Compound	Space group	System	Functional	Result	experiment
LuOCl (lutetium oxychloride)	R-3m, #166	-	r2SCAN meta-GGA	enthalpy of formation -3.4 eV/atom	formation enthalpy = -987.3 kJ/mol (solution calorimetry in 1.000 N HCl)
Ba2TiSnO6	Amm2	-	HSE06 hybrid DFT	theoretical smallest valence-to-conduction band separation at the same k-point 4.29 eV	-
Fe1 P2 W1	P63/mmc, #194	non-spin-polarized	r2SCAN meta-GGA	mass density 9.59 g/cc; cohesive energy per atom 5.21 eV/atom; density of states at the Fermi energy 0.549 per eV per atom	-
C1 Cd2 Th3	Cmmm, #65	-	r2SCAN meta-GGA	volume 26 Å^3/atom	-
Li2CdSiO4	I-42m	-	r2SCAN meta-GGA	formation energy with respect to competing phases 13 meV/atom	-
Be3 Cu1	I4/mmm, #139	-	r²SCAN with the coupling to phonons	r2SCAN Sommerfeld coefficient 1.99 mJ/(mol K²)	-
Cs6CdPb8	R-3	-	r²SCAN+rVV10	mass density 5.99 g/cc; cohesive energy per atom 2.38 eV/atom	-
As1 Li1 Sr1	P-6m2, #187	-	r2SCAN meta-GGA	high-frequency dielectric constant ε∞ 7.58; lowest optical phonon frequency 98 cm-1; highest Γ-point phonon frequency including LO–TO splitting 421 cm-1; in-phase vibration frequency of Sr and its periodic replicas 99 cm-1	-